Simulation summary

Sr5Nb4O15 (space group P-3c1) | HSE06+D3 | ε_s 48.8 [measured: static permittivity 40 (polycrystal, 93% dense, microwave resonator)]
RbPb2Br5 (space group No. 140), structure from r2SCAN with the rVV10 vdW correction | LC-ωPBE | calculated E_g (direct) 8.59 eV [measured: optical gap 3.51 eV (tetragonal layered, powder, optical absorption spectroscopy)]
cubic FeGe | r2SCAN+D4 | E_f 0.09 eV per atom
demicheleite-(Br) (BiSBr) (space group No. 62) | vdW-DF-cx | E_f -0.59 eV per atom [measured: formation enthalpy -168 kJ/mol (give or take 0.02, at 298 K, from decomposition pressures)]
cubic spinel CdCr2O4 | HSEsol | volume per atom 11.1 Å³/atom [measured: volume 11.34 Å³/atom (diffraction)]
BaEr2ZnO5 (space group Pnma) | r2SCAN+rVV10 | volume per atom 13.3 Å³/atom [measured: volume 13.70 Å³/atom (diffraction)]
scheelite-type SrMoO4 (space group I41/a) | HSE06 | calculated E_g (direct) 5.41 eV
Ba3V4O13 (space group No. 15) | PBE+D3 | ε_s 10.4 [measured: static permittivity 9.6 (polycrystal, microwave dielectric measurement)]